Calculated properties

cesium hexafluorohafnate in P-3m1 by hybrid DFT (HSE06) => calculated E$_g$ (direct) 9.58 eV, calculated band-gap energy (incl. SOC) 9.53 eV
Ca2Si2As3P in C2 by hybrid DFT (HSE06) => calculated E$_g$ (direct) 2.15 eV, calculated band-gap energy (incl. SOC) 1.68 eV, density ρ 3.46 g/cm³, energy above the convex hull of competing phases 64 meV atom⁻¹
Sm$_2$SeS$_2$ in Immm by hybrid DFT (HSE06) (remark: 4f levels left out) => calculated E$_g$ (direct) 2.89 eV, calculated band-gap energy (incl. SOC) 2.59 eV
α-Y$_2$TiO$_5$ by hybrid DFT (HSE06) => calculated E$_g$ (direct) 5.33 eV, calculated band-gap energy (incl. SOC) 5.19 eV
FeSbSe in P21/c by hybrid DFT (HSE06) => calculated E$_g$ (direct) 1.43 eV
andalusite-type Al$_2$GeO$_5$ by hybrid DFT (HSE06) => calculated E$_g$ (direct) 5.74 eV, density ρ 3.80 g/cm³, energy above the convex hull of competing phases 9 meV atom⁻¹
defect chalcopyrite mercury gallium selenide by hybrid DFT (HSE06) => calculated E$_g$ (direct) 1.89 eV, calculated band-gap energy (incl. SOC) 1.74 eV [expt.: smallest direct gap 1.95 eV (thiogallate, 300 K, optical), band gap 1.95 eV]
GaSiTe in R-3m by hybrid DFT (HSE06) => calculated E$_g$ (direct) 1.89 eV, calculated band-gap energy (incl. SOC) 1.48 eV, density ρ 4.39 g/cm³, energy above the convex hull of competing phases 31 meV atom⁻¹
ScGaO3 in C2/m by hybrid DFT (HSE06) => calculated E$_g$ (direct) 5.33 eV
Cs2MnTe2 in Ibam by hybrid DFT (HSE06) => calculated E$_g$ (direct) 3.35 eV
HgAu$_2$SiSe$_2$S$_2$ in C2 by hybrid DFT (HSE06) => calculated E$_g$ (direct) 2.36 eV
In$_7$Te$_{10}$ in R32 by hybrid DFT (HSE06) => calculated E$_g$ (direct) 1.73 eV
lithium aluminum telluride in I-42d by hybrid DFT (HSE06) => calculated E$_g$ (direct) 3.13 eV, calculated band-gap energy (incl. SOC) 2.88 eV
BYNO in Fm-3m by hybrid DFT (HSE06) => calculated E$_g$ (direct) 4.50 eV [expt.: band gap 3.8 eV (powder, diffuse reflectance)]
CsNd$_2$CuS$_4$ in Cmcm by hybrid DFT (HSE06) (remark: 4f levels left out) => calculated E$_g$ (direct) 1.94 eV, calculated band-gap energy (incl. SOC) 1.88 eV
CdGaSbTe in Pmn21 by hybrid DFT (HSE06) => calculated E$_g$ (direct) 1.05 eV, calculated band-gap energy (incl. SOC) 0.82 eV